| Formula | Space group | Case | Method | Remark | Result | measured |
|---|---|---|---|---|---|---|
| NbW<sub>3</sub> | No. 71 | P = 6 GPa | HSE | - | calculated E<sub>g</sub> 0.00 eV | - |
| InB<sub>5</sub>P<sub>4</sub>As<sub>2</sub> | No. 156 | - | GFN1-xTB (tight binding) | doubtful: the cell is unstable against strain in DFT | elastic constant C<sub>11</sub> 202.7 GPa; elastic constant C<sub>12</sub> 123.6 GPa; elastic constant C<sub>13</sub> 60.76 GPa; elastic constant C<sub>33</sub> 269.6 GPa; elastic constant C<sub>44</sub> -552.5 GPa | - |
| wurtzite-derived Mg<sub>2</sub>SbN<sub>3</sub> | - | -1.6% uniaxial strain parallel to [001] | r²SCAN | - | a-axis length 10.30 angstrom; b 5.918 angstrom; lattice parameter c 5.271 angstrom; density ρ 4.390 g cm⁻³; mean distance to the closest neighbouring atom 2.006 angstrom; minimum first-shell distance around N 1.954 angstrom | - |
| Ti<sub>3</sub>Cu<sub>2</sub> | No. 139 | P = 4 GPa | HSE | - | lowest q = 0 optical phonon frequency ν<sub>opt</sub> (minus sign if imaginary) 161.0 1/cm | - |
| Ru<sub>3</sub>Ir | No. 25 | at the lattice parameters of Ru<sub>3</sub>Ni | HSE | - | calculated E<sub>g</sub> 0.00 eV | - |
| rock-salt MgO | - | -1% uniaxial strain parallel to [001] | optPBE-vdW | - | V/N 9.5 Å^3/atom | unstrained MgO (Fm-3m): volume = 9.35 Å³/atom (300 K, diffraction) |
| LaSeF | No. 186 | - | GGA-PBEsol | - | static dielectric constant ε<sub>0</sub> 13.5 | - |
| HfZn<sub>2</sub> | No. 164 | - | r²SCAN | - | product of resistivity and electron mean free path along the c direction 26.67 10⁻¹⁶ Ω m² | - |
| Ca2Sn3O8 | C2/m | -1% uniaxial strain along [010] | r²SCAN | - | V/N 13.8 Å^3/atom | - |
| Ba<sub>3</sub>MoO<sub>6</sub> | No. 12 | - | r²SCAN | - | minimum first-shell distance around O 1.930 angstrom; distance from O to its farthest first-shell neighbor 1.932 angstrom | - |
| Rb2MgCdAs2 | P-4m2 | - | LDA | - | E<sub>f</sub> -0.64 eV/atom | - |
| Li6PN | P-3m1 | 2 + 2 superlattice | PET-OMat-S+D3(BJ) (machine-learned potential) | - | E<sub>f</sub> -0.60 eV/atom | - |